Formula; Symmetry; System; Theory; Result; measured
HfSi5N8; I-4, no. 82; -; PBE; average electron effective mass 0.80 m_0; -
Ba3Sn2TiO9; P4/mmm; -1.6% biaxial strain in the (100) plane; PBEsol; average electron effective mass 0.27 m_0; -
Nb6CN2; P-31m, no. 162; P-31m order with 33% unlike pairs; LAK; average DOS within approximately ±0.4 eV of the Fermi level 0.333 states/eV per atom; -
Li2Mn3B2; Pbam, no. 55; -; PBE; heat of formation -0.09 eV atom⁻¹; -
IrAgO3; Fd-3m, no. 227; -; PBE; average DOS within approximately ±0.4 eV of the Fermi level 0.669 states/eV per atom; -
TiSn3S8; R-3m, no. 166; -; HSE06; calculated direct gap Eg,dir 1.370 eV; -
Li4Cd2SnGeS8; Pm, no. 6; at 0.5 GPa; r2SCAN; "lattice parameter a 6.443 angstrom; length of lattice vector b 7.865 angstrom; c-axis lattice parameter 6.886 angstrom; density 3.333 g cm⁻³; mean distance to the closest neighbouring atom 2.357 angstrom; d_min(Ge–first shell) 2.217 angstrom"; -
Ta2Co; I4/mcm, no. 140; -1% biaxial strain in the (001) plane; SevenNet-l3i5 (machine-learned potential); volume 15.5 Å^3/atom; unstrained Ta2Co (I4/mcm): volume = 15.49 Å³/atom (diffraction)